DFT results

- monoclinic TiInF4 in P21/c: r2SCAN+U volume 17 Å3/atom
- rhombohedral CoZn2F6 in R-3m: r2SCAN+U (remark: the magnetic order is undecided) largest atomic magnetic moment 2.65 μB, spontaneous magnetization 0.32 T, energy by which FM order is favored over the best competing order 0.0 meV per magnetic atom
- monoclinic Cr2Tm2O7 in Cm: r2SCAN+U E_form -2.9 eV per atom
- orthorhombic CsSnBr3 in Pnma: r2SCAN bulk elastic modulus 21 GPa
- tetragonal RuRh2O6 in P42/mnm: r2SCAN bulk elastic modulus 267 GPa
- NiGaF5 in Pnna: r2SCAN+U mass density 4.82 g/cm^3, formation energy with respect to competing phases 43 meV/atom
- YAlO3 in Pnma: AFQMC on the volume (with the RPA's size correction and r2SCAN's curve) AFQMC equilibrium volume 10.20 Å3/atom, auxiliary-field QMC bulk modulus B 208 GPa; vs measured: bulk modulus = 192 GPa (GdFeO3-type perovskite, isothermal, from high-pressure compression); YAlO3 (P63/mmc): volume = 12.34 Å³/atom (diffraction)
- Ta5B3 in I4/mcm: r2SCAN calculated bandgap energy 0.0 eV
- monoclinic OsSbSe in P21/c: r2SCAN+rVV10 calculated bandgap energy 1.3 eV
- monoclinic MnZrP2S in P21/m: r2SCAN+rVV10 E_form -1.1 eV per atom
- monoclinic Ga2RuTi3Ge3 in P21: r2SCAN (remark: the magnetic order is undecided) largest atomic magnetic moment 0.50 μB, spontaneous magnetization 0.03 T, magnitude of the spin polarization at the Fermi level 4 %, energy by which FM order is favored over the best competing order 0.0 meV per magnetic atom
- orthorhombic Co2As in Pnma, double counting: fixed, kelvin: 600: PBEsol+DMFT at 600 K with a fixed double counting, paramagnetic energy gap from paramagnetic DMFT 0.0 eV, DMFT mass enhancement 1.70, coefficient of the T-linear electronic heat capacity per formula unit in DMFT 17.6 mJ/(mol K²), largest dynamically screened local magnetic moment along a single axis in the paramagnetic phase (DMFT) 0.50 μB, largest equal-time local moment along one axis in DMFT 1.49 μB
- tetragonal Be3As2 in I-42d: r2SCAN+rVV10 E_form -0.2 eV per atom
- monoclinic In2AgY2 in C2/m: r2SCAN mass density 6.70 g/cm^3, formation energy with respect to competing phases 22 meV/atom, E_coh per atom 3.72 eV per atom, DOS(EF) 0.52 per eV per atom
- GaSn2O3(BO3) in P-1: r2SCAN+rVV10 calculated lowest direct bandgap 2.05 eV
- tetragonal CoCaC in P42/mmc, u: 6.6, j: 0.82, double counting: fixed, bands: pbesol, kelvin: 600: PBEsol+DMFT at 600 K with U = 6.6 eV, J = 0.82 eV and a fixed double counting, paramagnetic energy gap from paramagnetic DMFT 0.0 eV, DMFT mass enhancement 4.50, coefficient of the T-linear electronic heat capacity per formula unit in DMFT 33.7 mJ/(mol K²), largest dynamically screened local magnetic moment along a single axis in the paramagnetic phase (DMFT) 1.00 μB, largest equal-time local moment along one axis in DMFT 1.57 μB